| compound | space group | case | method | remark | result | measured |
|---|---|---|---|---|---|---|
| Pd2SSe | P-4m2 | - | r²SCAN | - | θD from the mean sound velocity 199.1 K | - |
| Ge1 Mo1 Si1 | No. 107 | - | LDA | - | C33 440.6 GPa; C44 180.1 GPa; Voigt-Reuss-Hill Poisson ratio ν_VRH 0.182; polycrystalline P-wave velocity 7.364 km/s; speed of sound (shear waves, polycrystal) 4.589 km/s; θD from the mean sound velocity 627.8 K | - |
| Cd3 S2 Te4 Zn3 | No. 8 | +1% biaxial strain in the (001) plane | HSE06 | - | longest center-to-vertex distance in the S coordination polyhedron 2.674 Å; (001) out-of-plane strain -0.655 % | - |
| Ca2 N2 Pt1 | No. 139 | - | r²SCAN | - | V/N 16 Å^3/atom | - |
| Si2SSe3 | Cm | - | evGW0@r2SCAN | - | theoretical energy band gap 3.8 eV | - |
| Cd1 Mg1 O4 V1 | No. 8 | - | GGA-PBEsol | - | V/N 12 Å^3/atom | - |
| ordered Mg0.5Hg0.5S | No. 156 | - | GGA-PBEsol | - | wavenumber of the lowest-lying optical phonon at the Brillouin zone centre (negative if imaginary) 23.36 cm⁻¹ | - |
| ordered Mg0.5Cd0.5SiSb2 | No. 82 | - | r²SCAN | doubtful | static dielectric constant κ 14 | - |
| ilmenite-type magnesium titanate | - | - | TASK | - | theoretical energy band gap 4.5 eV | band gap = 3.7 eV (298 K) |
| zinc-blende beryllium selenide | - | +1% biaxial strain in the (001) plane, other dimensions held | GGA-PBEsol | - | average ε∞ 6.097; n∞ (orientational average) 2.469; birefringence Δn (ne − no) -0.009 | unstrained BeSe (F-43m): electronic permittivity = 6.1 |
| SrZn2InGa | I4mm | - | PET-MAD-S 1.6 (machine-learned potential) | - | modulus of rigidity (Hill average) 22.41 GPa; Hill-averaged Young's modulus 58.87 GPa; C11 92.14 GPa; C12 18.50 GPa; C13 42.46 GPa; C33 85.68 GPa | - |
| Hf1 Mg1 O6 Y2 | No. 146 | - | r2SCAN+rVV10 | - | average electron effective mass 0.62 m_0 | - |